We ran r2SCAN+rVV10 on NaSnC3 in P-3m1 and found that its mean atomic volume is 17 A^3/atom.
When TaBeB in P63/mmc is calculated with GGA-PBE, the density ρ is 11.14 g/cc, the formation energy ΔEcp relative to the most competing phases is 16 meV atom⁻¹, the E_coh is 6.71 eV per atom and the DOS(EF) is 0.09 per eV per atom.
When Y4P3 in R-3m is calculated with r2SCAN+rVV10, the K0 is 70 GPa, the modulus of elasticity in shear is 43 GPa and the E is 107 GPa.
Experiment gives NaIO3 (Pna21) a volume of 14.94 Å³/atom (diffraction). We ran r2SCAN+rVV10 on NaIO3 in Pc and found that its mean atomic volume is 16 A^3/atom.
When BC4 in R-3m is calculated with GGA-PBE, the density ρ is 3.22 g/cc, the formation energy ΔEcp relative to the most competing phases is 300 meV atom⁻¹, the E_coh is 7.27 eV per atom and the DOS(EF) is 0.15 per eV per atom.
We ran r2SCAN+rVV10 on Ra2AlSeBr5 in Cc and found that its formation enthalpy is -2.0 eV per atom.
We ran r²SCAN on Rb3Zr2F11 in I4/mmm and found that its mean atomic volume is 20 A^3/atom.
When ordered W0.5Mo0.5Cl2 in Cm is calculated with r2SCAN+U+rVV10, the largest atomic magnetic moment is 2.39 Bohr magnetons and the saturation magnetisation μ_0M_s is 0.00 T.
When ordered Na0.5Li1.5Te in Pmn21 is calculated with r²SCAN, the net spin moment is 0.0 μ_B/atom.
We ran r²SCAN on K2ZnGe3 in P6/mmm (no spin) and found that its formation enthalpy is -0.2 eV per atom.
Measurements on CuWO4 (P-1) find a band gap of 2.3 eV. When monoclinic wolframite-type copper(II) tungstate is calculated with r²SCAN, the calculated VBM–CBM gap is 0.9 eV.
When AlWCl8 in Cmcm is calculated with r2SCAN+U+rVV10 (remark: the magnetic order is undecided), the largest atomic magnetic moment is 0.60 Bohr magnetons, the saturation magnetisation μ_0M_s is 0.04 T and the magnetic energy difference ΔE = E_other − EFM (lowest-energy other order) is 0.0 meV per magnetic atom.
We ran r²SCAN on ScMnSb2 in P-3m1 and found that its largest atomic magnetic moment is 4.00 Bohr magnetons, its saturation magnetisation μ_0M_s is 0.49 T, its absolute value of the spin polarization at EF is 70 % and its magnetic energy difference ΔE = E_other − EFM (lowest-energy other order) is 56 meV per magnetic atom.
When CsCuF3 in I4/mcm is calculated with r²SCAN, the net spin moment is 0.2 μ_B/atom.
We ran GGA-PBE on Hf2Pd2InSb in I-42d and found that its formation enthalpy is -0.6 eV per atom.
When Cs2TcI6 in P-3m1 is calculated with r2SCAN with spin-orbit coupling in second variation, the r2SCAN magnetic anisotropy constant K is 0.03 MJ/m³, the E_MAE/magnetic atom (r2SCAN) is 0.071 meV and the orbital moment mL of the most magnetic atom calculated with r²SCAN is 0.069 Bohr magnetons.
When LaZnNTe in Pna21 is calculated with r²SCAN, the mean atomic volume is 24 A^3/atom.
We ran r2SCAN+U on RbMnFeF6 in P4/nmm and found that its mean atomic volume is 15 A^3/atom.
When elpasolite Rb2NaYF6 in Fm-3m is calculated with r2SCAN0, the formation enthalpy is -3.7 eV per atom.
When Ba2CoTeO6 in Fm-3m is calculated with r2SCAN+U, the formation enthalpy is -2.2 eV per atom.
We ran r²SCAN on CeAc3O6 in P3m1 and found that its formation enthalpy is -3.6 eV per atom.
In experiments on BaMn2P2 (I4/mmm), the ordered moment is 4.2 μB (ThCr2Si2-type tetragonal, powder, for Mn, neutron diffraction). When BaMn2P2 in I4/mmm is calculated with r2SCAN+rVV10, the largest atomic magnetic moment is 3.66 Bohr magnetons, the saturation magnetisation μ_0M_s is 0.00 T and the magnetic energy difference ΔE = E_other − EFM (lowest-energy other order) is -529.9 meV per magnetic atom.
Experimentally, Li2CuO2 (Immm) has an ordered moment of 0.92 μB (for Cu, very low temperature). When Li2CuO2 (dilithium cuprate) in C2/m is calculated with r²SCAN, the largest atomic magnetic moment is 0.63 Bohr magnetons.
When CaS2O6 in R-3 is calculated with HSE06, the calculated VBM–CBM gap is 7.1 eV.
When ordered NiSe0.5S0.5 in P-6m2 is calculated with r²SCAN, the net spin moment is 0.0 μ_B/atom.
When La3IrSi in Pmc21 is calculated with GGA-PBE, the density ρ is 7.78 g/cc, the formation energy ΔEcp relative to the most competing phases is 52 meV atom⁻¹, the E_coh is 5.53 eV per atom and the DOS(EF) is 0.81 per eV per atom.
When LuZnIn in P-62m is calculated with r²SCAN, the formation enthalpy is -0.5 eV per atom.
We ran r2SCAN+U on Sr6Ni2O9 in I4/m and found that its net spin moment is 0.0 μ_B/atom.
When RbCr2Cl6 in I-4 is calculated with r2SCAN+U, the formation enthalpy is -1.5 eV per atom.
When C3O3N3Cl3 (TCCA) in Cm is calculated with r2SCAN+D4, the calculated smallest direct gap is 3.70 eV.
When TiVRuGa in F-43m is calculated with r²SCAN, the mean atomic volume is 14 A^3/atom.
We ran r²SCAN on NaCo2ScO6 in Pmc21 and found that its largest atomic magnetic moment is 0.61 Bohr magnetons, its saturation magnetisation μ_0M_s is 0.25 T and its magnetic energy difference ΔE = E_other − EFM (lowest-energy other order) is 1 meV per magnetic atom.